First-principles data

W<sub>2</sub>Cr<sub>2</sub>O<sub>9</sub> [No. 167] by r²SCAN+U -> magnetic moment per atom 0.0 μB/atom
InPt<sub>2</sub>Ba<sub>2</sub> [No. 15] by DFT-r2SCAN -> shear modulus μ 22 GPa, modulus of elasticity 59 GPa
SrTa2O6 [P-31m] by r²SCANh -> average volume per atom 14 Å³ per atom [measured: SrTa2O6 (Pnma): volume = 13.12 Å³/atom (diffraction)]
Ir2Te3Se3 [R-3], (3-2-12) surface by r²SCAN+rVV10 -> surface formation energy 0.2 J m⁻²
HfTh<sub>6</sub>CeO<sub>16</sub> [No. 216] by DFT-r2SCAN -> magnetic moment per atom 0.0 μB/atom
NiLi<sub>2</sub>O<sub>2</sub> [No. 166] by r²SCAN+U+rVV10 -> bulk modulus B 117 GPa
Mn<sub>2</sub>BaAs<sub>2</sub> [No. 139], (001) surface plane by r²SCAN+rVV10 (remark: may be polar) -> surface formation energy 1.4 J m⁻²
AgPaO3 [R-3c] by DFT-r2SCAN -> bulk modulus B 149 GPa
Ta<sub>2</sub>Ba<sub>4</sub>O<sub>9</sub> [No. 150] by derived from HSE06, and from the study of self-trapping (r²SCAN, with the carrier's self-interaction removed), with any spin-orbit correction -> computed E<sub>g</sub> (incl. any SOC shift) − small electron polaron level depth 3.90 eV
HgHf [No. 123] by DFT-r2SCAN -> heat of formation -0.1 eV/atom
NaLa7Zr6N14 [R-3], (3-1-24) surface by DFT-r2SCAN -> surface formation energy 0.8 J m⁻²
Li<sub>7</sub>Na<sub>2</sub>Sb<sub>3</sub> [No. 164] by optB86b-vdW -> D<sub>calc</sub> 3.37 g/cm3, ΔE vs. competing phases 3 meV atom⁻¹
Nb<sub>2</sub>SrO<sub>6</sub> [No. 162] by DFT-r2SCAN -> shear modulus μ 43 GPa, modulus of elasticity 114 GPa
GeAs [P63/mmc] by DFT-r2SCAN -> heat of formation 0.0 eV/atom
HfScTlSe<sub>4</sub> [No. 62] by DFT-HSE06 -> computed bandgap energy 1.5 eV
Nb<sub>5</sub>S<sub>6</sub>F<sub>6</sub> [No. 15] by r²SCAN+rVV10 -> heat of formation -2.1 eV/atom
IrLi<sub>3</sub>H<sub>6</sub> [No. 229], (100) surface plane, another cut by DFT-r2SCAN (remark: may be polar) -> surface formation energy 0.8 J m⁻²
TlBO<sub>3</sub> [No. 167], (10-14) surface plane by band alignment in G0W0 (on r²SCAN's bands) -> G0W0 ionization potential 8.24 eV
ScCoSi2 [Cmcm] by DFT-r2SCAN -> D<sub>calc</sub> 4.85 g/cm3, E<sub>coh</sub> 5.20 eV/atom, electronic DOS g(E<sub>F</sub>) 0.232 per eV per atom
Ni<sub>16</sub>LiGe<sub>15</sub> [No. 6] by DFT-r2SCAN -> average volume per atom 13 Å³ per atom
YKTe<sub>2</sub> [No. 166], (10-14) surface plane by r²SCAN+rVV10 -> surface formation energy 0.4 J m⁻²
MgAl3SnN5 [I-4] by DFT-r2SCAN -> heat of formation -1.1 eV/atom
Ca5Si3 [I4/mcm] by DFT-r2SCAN -> heat of formation -0.6 eV/atom [measured: formation enthalpy = -442.4 kJ/mol, or -0.5731 eV/atom (powder, 298 K, Knudsen effusion mass spectrometry and microbalance)]
LiNiSn [P21/m], (001) surface by RPBE -> E<sub>ad</sub> of H using RPBE -0.25 eV
HfCeO<sub>2</sub>N [No. 33] by DFT-r2SCAN -> bulk modulus B 186 GPa
Ca<sub>27</sub>Po<sub>2</sub>S<sub>25</sub> [No. 71], neutral S monovacancy (V<sub>S</sub>), S-rich by DFT-r2SCAN -> energy of formation 5.3 eV
InHoBa<sub>2</sub>Te<sub>5</sub> [No. 36] by the study of doping limits (r²SCAN+rVV10, against HSE06's band edges) -> p-type pinning level E<sub>pin</sub> − E<sub>VBM</sub> -0.22 eV, upper limit of the Fermi level under n-type doping, measured down from the CBM -0.19 eV
SnAl<sub>2</sub>Se<sub>2</sub>S<sub>2</sub> [No. 15] by DFT-PBEsol -> average volume per atom 24 Å³ per atom
GaInRh<sub>2</sub> [No. 123], H in an interstitial position (H<sub>i</sub>) by DFT-r2SCAN -> binding energy E<sub>b</sub> of one inserted H atom -0.81 eV
Ga<sub>7</sub>Ru<sub>8</sub>Ta<sub>2</sub>Ge [No. 38] by DFT-r2SCAN -> average volume per atom 14 Å³ per atom
InIrMg [No. 70] by r²SCAN+rVV10 -> average volume per atom 19 Å³ per atom
CrTaO4 [P2/c], (11-1) surface by DFT-r2SCAN -> r2SCAN molecular adsorption energy of CH<sub>4</sub> -0.22 eV